Q: What does PBEsol+DMFT give for Co<sub>3</sub>CuSe<sub>4</sub>S<sub>4</sub> in C2/m, monoclinic?
A: The largest persistent d-electron local moment in the paramagnet is 0.219 μ_B, the largest instantaneous d-shell moment m<sub>inst</sub> is 1.371 μ_B and the m*/m<sub>band</sub> is 1.184.

Task: estimate the PBEsol result for WCo<sub>2</sub>Ni in I-4m2, tetragonal.
Answer: average volume per atom 11.3 Å³ per atom

Q: What does LAK give for BaBi2Ga2O7 in R32 (remark: doubtful: it includes the strain energy of another functional's geometry)?
A: The ΔE<sub>f</sub> is -2.00 eV atom⁻¹.

Task: estimate the OFR2 result for SrMoO<sub>3</sub> in Imma, orthorhombic (under +2.25% shear between [100] and [001]) (remark: doubtful).
Answer: density of states within about 0.2 eV of the Fermi energy 0.410 states/eV per atom

Q: What does CHGNet 0.3.0 (machine-learned potential) give for OsBi<sub>6</sub>O<sub>12</sub> in R-3, rhombohedral?
A: The min. optical phonon freq. at Γ (imag. as negative) is 56.85 cm^-1.

Q: What does PBEsol+D3 give for C<sub>7</sub>H<sub>9</sub>NO<sub>6</sub>S in P-1, triclinic (P = 0.5 GPa)?
A: The calculated energy gap is 3.28 eV.

Q: What does PBEsol give for Ag<sub>5</sub>Zn<sub>3</sub> in P2/m, monoclinic?
A: The calculated energy gap is 0.00 eV.

When C4H5BrN2O (P-1) at ambient pressure is measured, the volume is 11.53 Å³/atom (293 K, diffraction).
Q: What does r2SCAN+rVV10 give for C<sub>4</sub>H<sub>5</sub>BrN<sub>2</sub>O in P-1, triclinic (P = 4 GPa)?
A: The average volume per atom is 9.0 Å³ per atom.

Task: estimate the PBEsol result for Pb4ZnS5 in I4 (remark: doubtful).
Answer: mean electronic dielectric constant ε<sub>∞</sub> 14.63 and n<sub>∞</sub> (orientational average) 3.825

Q: What does PET-OMat-S (machine-learned potential) give for RuPd<sub>2</sub>Au<sub>6</sub> in Immm, orthorhombic (remark: without LO-TO splitting)?
A: The highest Γ-point phonon frequency is 150 cm^-1.

Q: What does PBEsol give for Ru2Cu4Al5In3 in C2?
A: The calculated density is 6.957 g/cc, the mean nearest-neighbour (NN) spacing is 2.547 Å, the a-axis lattice constant is 6.008 Å, the unit-cell parameter b is 12.42 Å, the cell parameter along the c axis is 5.986 Å and the lattice angle β of the conventional cell is 90.80 °.

Task: estimate the PET-OMat-S (machine-learned potential) result for MgIn<sub>3</sub> in Pm-3m, cubic (remark: without LO-TO splitting).
Answer: highest Γ-point phonon frequency 151 cm^-1

Task: estimate the PET-OMAD-S (machine-learned potential) result for Nb<sub>4</sub>W<sub>2</sub>Mo<sub>3</sub> in P-3m1, trigonal.
Answer: bulk modulus K 215 GPa

Q: What does HSE06 give for Na4C4P3N in Fmm2 (Fmm2 order)?
A: The average volume per atom is 22.5 Å³ per atom.

Q: What does PBEsol give for Mo2Fe3Co in P63/mmc?
A: The magnetization M is 0.53 μB/atom.

Task: estimate the PBEsol result for Fe<sub>4</sub>Ni<sub>2</sub>ZnGa in P-4m2, tetragonal.
Answer: density of states within about 0.2 eV of the Fermi energy 0.560 states/eV per atom, near-E<sub>F</sub> spin polarization -11.08 % and largest local spin magnetic moment μ<sub>spin</sub> 2.555 μ_B